Simulation summary

According to PBEsol, LaAgZnGa2 in #119 has an ab-plane ρ × λ of 15.71 10⁻¹⁶ Ω m², a ρ0λ along c of 11.39 10⁻¹⁶ Ω m², a ν_VRH of 0.274, a polycrystalline longitudinal elastic wave velocity vl of 4.389 km/s, a transverse elastic wave velocity in the polycrystal of 2.448 km/s and an elastic Debye temperature θD of 300.4 K.

According to HSE06+D3(BJ), InGa7Se6S2 in #156 has a calculated energy gap of 1.77 eV.

According to HSE06, LaRuSi3 in #107 (remark: without LO-TO splitting) has an ω_max(Γ) of 392 cm^-1.

According to PET-OMat-S (machine-learned potential), BaSrHgAs2 in Cmc21 has a heat of formation of -0.89 eV per atom.

According to WC, ZnSc2Zr in P4/mmm has a heat of formation of -0.20 eV per atom.

At the r2SCAN level, ZrWAlC in P-3m1 shows an intrinsic resistivity at 300 K of 33.4 μΩ cm.

According to r2SCAN+rVV10, Ca2Si3GeO10 in #2 (remark: doubtful) has a mh* (harmonic average over directions) of 2.672 mₑ.

At the r2SCAN level, K2CaIBr3 in Cm shows a ρ_calc of 3.271 g/cm^3, a mean NN distance of 3.056 Å, a cell length a of 13.84 Å, a cell parameter along the b axis of 4.346 Å, a lattice parameter c of 9.359 Å and a β (conventional cell) of 119.0 deg.

According to PBEsol, HgMg2ZnSeTe3 in #38 has a polycrystalline longitudinal elastic wave velocity vl of 3.391 km/s, a transverse elastic wave velocity in the polycrystal of 1.662 km/s and an elastic Debye temperature θD of 177.9 K.

At the SevenNet-l3i5 (machine-learned potential) level, Ba4SbTe2Cl in #139 shows a Hill-averaged shear modulus GH of 9.61 GPa, a Young's modulus (Voigt–Reuss–Hill average) of 25.78 GPa, an elastic stiffness constant C11 of 59.15 GPa, an elastic stiffness constant C12 of 11.08 GPa, an elastic stiffness constant C13 of 13.10 GPa and an elastic stiffness constant C33 of 51.68 GPa.

According to HSE06, CaPd2Ag4 in #139 (remark: without LO-TO splitting) has an ω_max(Γ) of 207 cm^-1.

According to r2SCAN, Zr5Mo in #12 (-1.2% biaxial strain parallel to (001)) (remark: without LO-TO splitting) has an ω_max(Γ) of 200 cm^-1.

At the r2SCAN level, Ca2Tl3Al in #8 shows a lowest optical phonon frequency at Γ (imaginary shown as negative) of 30.92 cm^-1.

According to HSE06, TiSiO4 in I41/a (remark: without LO-TO splitting) has an ω_max(Γ) of 919 cm^-1.

At the HSE06 level, LuScCu2O2S2 in #99 shows a lowest optical phonon frequency at Γ (imaginary shown as negative) of 28.50 cm^-1.

According to r2SCAN, ScRhPdCd in #216 has an average volume per atom of 16.7 Å³/atom.

At the SCAN+rVV10 level, ZrV2N3 in R32 (on the lattice of ZrNb2N3) shows an electronic DOS in a window of about ±0.4 eV centered on the Fermi energy of 0.380 states/eV per atom, a DOS spin polarization near EF of -29.19 % and a maximum local spin moment of 1.725 μ_B.

At the TM level, ferroselite (iron diselenide) shows an average volume per atom of 16.1 Å³/atom. Experimentally, FeSe2 (Pnnm) has a volume of 16.61 Å³/atom (diffraction).

According to LDA, Zr3SiSe in Cmcm has an electronic DOS in a window of about ±0.2 eV centered on the Fermi energy of 0.608 states/eV per atom.

At the HSE06 level, BaSr2H3O3Br3 in #146 (remark: doubtful: it includes the strain energy of another functional's geometry) shows a ΔE_mix vs. P3m1 SrHOBr and P3m1 BaHOBr of -4.295 meV per atom.

According to PET-OMAD-S (machine-learned potential), YIn6GaN8 in P3m1 (remark: without LO-TO splitting) has an ω_max(Γ) of 620 cm^-1.

According to PET-OMat-S (machine-learned potential), NaAgGe2H6 in #6 has a lowest optical phonon frequency at Γ (imaginary shown as negative) of 20.49 cm^-1.

According to HSE06, MgPt2In in #139 (-1.5% biaxial strain parallel to (001)) (remark: without LO-TO splitting) has an ω_max(Γ) of 297 cm^-1.

According to r2SCAN, PbSi5 in #12 has a calculated energy gap of 0.18 eV.

At the r2SCAN+D3(BJ) level, Au4H4SeS3 in #8 (-1.6% biaxial strain parallel to (100)) shows an average volume per atom of 18.5 Å³/atom.

At the MACE-MPA-0 (machine-learned potential) level, GaAl3P3Sb in P3m1 shows an elastic stiffness constant C44 of 33.58 GPa, a ν_VRH of 0.300, a calculated Vickers hardness (empirical relation) of 5.388 GPa, a polycrystalline longitudinal elastic wave velocity vl of 6.128 km/s, a transverse elastic wave velocity in the polycrystal of 3.278 km/s and an elastic Debye temperature θD of 384.2 K.

According to HSE06, CuSiSbS in #160 has a calculated minimum direct energy gap of 1.693 eV.

At the r2SCAN level, Fe6Al3VSi2 in #65 shows a heat of formation of -0.28 eV per atom.

At the r2SCAN level, Mg2CdZnTe4 in #115 (+3% biaxial strain parallel to (110)) shows a lowest optical phonon frequency at Γ (imaginary shown as negative) of 34.30 cm^-1, a mean high-frequency relative permittivity of 6.208 and a directionally averaged long-wavelength refractive index of 2.492.

At the PBEsol level, Ba2WO5 in Pnma (+3% uniaxial strain along [001], other dimensions held) shows an elastic strain energy of 6.082 meV per atom and a uniaxial tensile stress (negative in compression) of 4.061 GPa.

According to r2SCAN, YAgS2 in #10 has a calculated energy gap of 2.35 eV.

According to r2SCAN, Be2Si2PSb3 in #5 has a mh* (harmonic average over directions) of 0.217 mₑ.